Computed values

Q: What does DFT (PBEsol) give for BiRuAl$_{2}$S$_{6}$ (No. 146) (at 5 GPa)?
A: The unit-cell edge length a is 6.164 Å, the c-axis lattice parameter is 16.27 Å, the crystal density is 5.176 g/cc, the mean NN distance is 2.362 Å and the average S-site bond length (3 nearest neighbors) is 2.374 Å.

Q: What does PBE+D3(BJ) give for NbMo3S8 (Imm2) (-2.4% uniaxial strain along [100])?
A: The unit-cell edge length a is 3.113 Å, the b-axis length is 23.89 Å, the c-axis lattice parameter is 5.557 Å, the crystal density is 5.121 g/cc, the mean NN distance is 2.399 Å and the minimum first-shell distance around Nb is 2.423 Å.

Task: estimate the DFT (PBEsol) result for Y5Sb3 (P63/mcm) (+1% uniaxial strain along [1-100]).
Answer: unit-cell edge length a 8.937 Å, c-axis lattice parameter 6.222 Å, crystal density 6.292 g/cc, mean NN distance 3.050 Å, minimum first-shell distance around Y 3.024 Å and largest Y–ligand distance in the first coordination shell 3.862 Å
When unstrained Y5Sb3 (P63/mcm) is measured, a = 8.889, c = 6.326 Å (powder X-ray diffraction).

Task: estimate the DFT (PBE) result for Sb$_{2}$TaOsO$_{8}$ (No. 82).
Answer: unit-cell edge length a 5.267 Å, c-axis lattice parameter 11.24 Å, crystal density 7.907 g/cc and mean NN distance 1.969 Å

Q: What does DFT (PBEsol) give for a 2D form of WMoS$_{4}$ (+2% uniaxial strain in its plane, at right angles to a shortest lattice vector)?
A: The unit-cell edge length a is 3.131 Å, the b-axis length is 5.554 Å, the mean NN distance is 2.395 Å, the vertical distance between the top and bottom atoms is 3.108 Å, the minimum first-shell distance around Mo is 2.393 Å and the largest Mo–ligand distance in the first coordination shell is 2.416 Å.

Q: What does DFT (PBE) give for CuPt-ordered InGaSb$_{2}$ (No. 160) (-1.6% biaxial strain in the (0001) plane)?
A: The unit-cell edge length a is 4.462 Å, the c-axis lattice parameter is 22.43 Å, the crystal density is 5.516 g/cc, the mean NN distance is 2.719 Å, the minimum first-shell distance around Sb is 2.684 Å and the largest Sb–ligand distance in the first coordination shell is 2.853 Å.

Q: What does DFT (r2SCAN) give for CuAg7O4 (R-3m)?
A: The unit-cell edge length a is 6.978 Å, the c-axis lattice parameter is 14.62 Å, the crystal density is 7.132 g/cc and the mean NN distance is 2.005 Å.

Q: What does rev-vdW-DF2 give for Ge$_{2}$SbGaTe$_{5}$ (No. 156) (at 4 GPa)?
A: The unit-cell edge length a is 4.100 Å, the c-axis lattice parameter is 16.19 Å, the crystal density is 6.866 g/cc, the mean NN distance is 2.877 Å, the minimum first-shell distance around Ge is 2.886 Å and the largest Ge–ligand distance in the first coordination shell is 2.924 Å.

Q: What does DFT (PBEsol) give for cubic strontium stannate (No. 221)?
A: The unit-cell edge length a is 4.066 Å, the crystal density is 6.284 g/cc and the mean NN distance is 2.201 Å.
Experimentally, SrSnO3 (orthorhombic, Pnma) has a density of 6.56 g/cm³ (powder, X-ray density).

Task: estimate the DFT (PBEsol) result for Li$_{2}$H$_{2}$SeO$_{5}$ (No. 4).
Answer: unit-cell edge length a 5.624 Å, b-axis length 4.941 Å, c-axis lattice parameter 8.449 Å, crystal density 2.586 g/cc, mean NN distance 1.515 Å and lattice angle β of the conventional cell 106.9 degrees
In experiments on it, a = 5.586, b = 5.009, c = 8.435 Å (single crystal, 100 K, single-crystal X-ray diffraction, on the paper's own axes) and the density is 2.565 g/cm³.

Q: What does DFT (PBEsol) give for Ti$_{2}$ZrNbGe$_{2}$Si$_{6}$ (No. 21) (-0.8% biaxial strain in the (010) plane)?
A: The unit-cell edge length a is 4.859 Å, the b-axis length is 8.726 Å, the c-axis lattice parameter is 8.359 Å, the crystal density is 5.563 g/cc, the mean NN distance is 2.581 Å and the minimum first-shell distance around Nb is 2.602 Å.

Task: estimate the DFT (PBEsol) result for HfMoO$_{5}$ (No. 12).
Answer: unit-cell edge length a 7.709 Å, b-axis length 7.731 Å, c-axis lattice parameter 6.925 Å, crystal density 5.976 g/cc, mean NN distance 1.875 Å and lattice angle β of the conventional cell 107.4 degrees

Task: estimate the DFT (PBEsol) result for WTiO$_{4}$ (No. 65) (-1% uniaxial strain along [001]).
Answer: unit-cell edge length a 6.650 Å, b-axis length 6.881 Å, c-axis lattice parameter 2.812 Å, crystal density 7.632 g/cc, mean NN distance 1.971 Å and minimum first-shell distance around Ti 1.962 Å

Q: What does DFT (PBE) give for ZrSi2N4 (Pm) (-1.2% uniaxial strain along [010])?
A: The unit-cell edge length a is 7.872 Å, the b-axis length is 3.050 Å, the c-axis lattice parameter is 7.877 Å, the crystal density is 3.910 g/cc, the mean NN distance is 1.800 Å and the minimum first-shell distance around Zr is 1.952 Å.

Task: estimate the DFT (PBEsol) result for rock-salt lead sulfide (No. 225) (at 4 GPa).
Answer: unit-cell edge length a 5.788 Å, crystal density 8.196 g/cc, mean NN distance 2.894 Å and average S-site bond length (6 nearest neighbors) 2.894 Å
When PbS (cubic, Fm-3m) at ambient pressure is measured, a = 5.94 Å and the density is 7.61 g/cm³.

Q: What does DFT (PBEsol) give for lautite (CuAsS) (+1.5% biaxial strain in the (001) plane)?
A: The unit-cell edge length a is 11.43 Å, the b-axis length is 3.815 Å, the c-axis lattice parameter is 5.269 Å, the crystal density is 4.929 g/cc, the mean NN distance is 2.273 Å and the minimum first-shell distance around S is 2.266 Å.
As measured, CuAsS (Pnma) has a = 11.356, b = 3.754, c = 5.453 Å (diffraction, on the paper's own axes). As measured, unstrained CuAsS (lautite, Pna21) has a density of 4.9 g/cm³.

Q: What does DFT (PBE) give for SnSi$_{3}$ (No. 115) (+2.25% uniaxial strain along [110])?
A: The unit-cell edge length a is 4.094 Å, the c-axis lattice parameter is 5.755 Å, the crystal density is 3.495 g/cc, the mean NN distance is 2.463 Å, the minimum first-shell distance around Si is 2.421 Å and the largest Si–ligand distance in the first coordination shell is 2.589 Å.

Task: estimate the DFT (PBEsol) result for CuMnO$_{2}$ (No. 2) (+1.5% biaxial strain in the (001) plane).
Answer: unit-cell edge length a 2.888 Å, b-axis length 3.130 Å, c-axis lattice parameter 5.824 Å, crystal density 5.478 g/cc, mean NN distance 1.844 Å and minimum first-shell distance around Mn 1.914 Å
Measurements on CuMnO2 (P-1) find a = 2.88 Å (2 K, neutron powder diffraction, on the paper's own axes). Measurements on unstrained CuMnO2 (crednerite, C2/m) find a density of 5.46 g/cm³ (calculated from X-ray cell).

Task: estimate the DFT (PBE) result for GaAlN$_{2}$ (No. 31) (+1.6% biaxial strain in the (001) plane).
Answer: unit-cell edge length a 3.223 Å, b-axis length 5.583 Å, c-axis lattice parameter 5.097 Å, crystal density 4.517 g/cc, mean NN distance 1.932 Å and minimum first-shell distance around Ga 1.974 Å

Q: What does DFT (PBE) give for Li$_{4}$SbTaO$_{6}$ (No. 5)?
A: The unit-cell edge length a is 5.473 Å, the b-axis length is 9.709 Å, the c-axis lattice parameter is 5.219 Å, the crystal density is 5.379 g/cc, the mean NN distance is 2.071 Å and the lattice angle β of the conventional cell is 108.3 degrees.

Task: estimate the DFT (PBEsol) result for Fe$_{3}$CoNi$_{2}$ (No. 156).
Answer: unit-cell edge length a 2.447 Å, c-axis lattice parameter 12.20 Å, crystal density 9.025 g/cc and mean NN distance 2.440 Å

Task: estimate the DFT (r2SCAN) result for orthorhombic calcium titanate (No. 62).
Answer: unit-cell edge length a 5.461 Å, b-axis length 7.639 Å, c-axis lattice parameter 5.376 Å, crystal density 4.026 g/cc, mean NN distance 2.036 Å and minimum first-shell distance around Ti 1.955 Å
In the lab, CaTiO3 (Pnma) shows a = 5.436, b = 7.639, c = 5.379 Å (298 K, diffraction, on the paper's own axes) and a density of 4.05 g/cm³.

Q: What does DFT (r2SCAN) give for Ag5F3Cl2 (R-3m) (at 3 GPa)?
A: The unit-cell edge length a is 3.968 Å, the c-axis lattice parameter is 34.53 Å, the crystal density is 7.058 g/cc, the mean NN distance is 2.526 Å and the average Ag-site bond length (6 nearest neighbors) is 2.573 Å.

Task: estimate the DFT (PBEsol) result for lutetium fluoride (No. 164) (at 12 GPa).
Answer: unit-cell edge length a 3.663 Å, c-axis lattice parameter 4.108 Å, crystal density 8.068 g/cc and mean NN distance 2.120 Å
Experimentally, LuF3 (Pnma) at ambient pressure has a density of 8.3 g/cm³.